Computed values

| Compound | Symmetry | Case | Method | Calculated minimum vertical band gap [eV] | lab value |
|---|---|---|---|---|---|
| (100)-oriented Li4AgCl5 surface | I4/mmm | 7.5 Å thick | HSE06 | 4.612 | - |
| corundum (aluminium oxide) | - | (0001) facet, 10.8 Å thick | r2SCAN | 5.656 | bulk Al2O3 (α, corundum, R-3c): band gap = 8.75 eV |
| SnBiSbTe4 | R-3m | freestanding sheet, layer count 2 | LAK | 0.657 | - |
| InGaNAs | P3m1 | (11-20) surface, 7.4 Å film | r2SCAN | 0.593 | - |
| (11-20)-oriented Al2AsSb surface | P3m1 | 6.3 Å thick | HSE06 | 1.601 | - |
| MoW2S6 | Cm | freestanding sheet, layer count 2 | HSE06@PBE | 1.789 | - |
| (010)-oriented GeSiN2O surface | Cc | 11.3 Å thick | PBE0@PBE | 4.685 | - |
| MgSb2O6 | P42/mnm | - | PBE0@PBE | 3.946 | optical gap = 4.3 eV (powder, optical) |